| crystal | space group | case | theory | calculated band-gap energy [eV] | experiment |
|---|---|---|---|---|---|
| monoclinic C22H12S2 | P21, monoclinic | - | rVV10 | 1.4 | - |
| Mg2Zn3S2Se3 | Imm2 | +2% biaxial strain in the (010) plane, other dimensions held | DD-r²SCANH+SOC | 3.3 | - |
| tetragonal Na3AlF6 | I4/mmm, tetragonal | at 20 GPa | MS-PBEl | 6.7 | - |
| SrBaHfVO6 | F-43m | - | TPSS | 0.0 | - |
| rhombohedral AgInS2 | R-3m, rhombohedral | at 16 GPa | WC | 0.0 | AgInS2 (chalcopyrite, I-42d) at ambient pressure: band gap 1.9 eV (298 K, low-temperature form) |
| rhombohedral ordered Sr0.5Ca0.5SO4 | R-3, rhombohedral | - | HSE06 hybrid DFT | 8.1 | - |
| triclinic ordered Hf0.25Zr0.75Si2 | P-1, triclinic | - | r2SCAN meta-GGA | 0.0 | - |
| monoclinic Sb3AsS6 | P21/m, monoclinic | - | r²SCAN+D3(BJ) | 0.4 | - |
| Au8Zn2Tl | C2/m | - | HISS | 0.0 | - |
| trigonal BaIrRhO6 | P-31c, trigonal | - | DFT (PBEsol) | 0.0 | - |
| VPdS2 | P-6m2 | - | HSE06 hybrid DFT | 0.0 | - |
| triclinic C9H5N | P-1, triclinic | at 1 GPa | B3LYP | 4.2 | - |
| rhombohedral Nb3CrC3 | R3m, rhombohedral | +1.5% biaxial strain in the (0001) plane, other dimensions held | r²SCAN-L | 0.0 | - |
| monoclinic ordered Zr0.5Ti0.5Se1.5Te0.5 | Cm, monoclinic | -1% biaxial strain in the (100) plane | TM | 0.0 | - |
| trigonal WMo5N3 | P3m1, trigonal | +3% biaxial strain in the (0001) plane, other dimensions held | DFT (PBEsol) | 0.0 | - |
| monoclinic ordered Mg0.25Zn0.75O | Pm, monoclinic | +0.75% uniaxial strain along [001] | r2SCAN meta-GGA | 1.8 | Mg0.25Zn0.75O (alloy, wurtzite, P63mc): band gap 3.8 eV (film, 300 K, optical absorption) |
| RuNi2Al3 | P-3m1 | +1.5% biaxial strain in the (11-20) plane, other dimensions held | HSE06 hybrid DFT | 0.0 | - |
| triclinic C3Se8 | P-1, triclinic | at 1 GPa | vdW-DF-cx | 1.1 | - |
| tetragonal Mo2N | P42/mnm, tetragonal | on the lattice of V2N | r2SCAN meta-GGA | 0.0 | unstrained Mo2N (phase not stated): band gap 0 eV (a metal, no gap) |
| tetragonal Co2MnPd | P4/nmm, tetragonal | - | HSE06 hybrid DFT | 0.0 | - |
| trigonal Ti2N2S | P-3m1, trigonal | - | DFT-LDA | 0.0 | - |
| rhombohedral KTlBr2 | R-3m, rhombohedral | on the lattice of KTlI2 | N12 | 3.4 | - |
| W9Cu | Cmmm | - | GAM | 0.0 | - |
| orthorhombic V2MoS8 | Cmm2, orthorhombic | - | PBEsol+DMFT | 0.0 | - |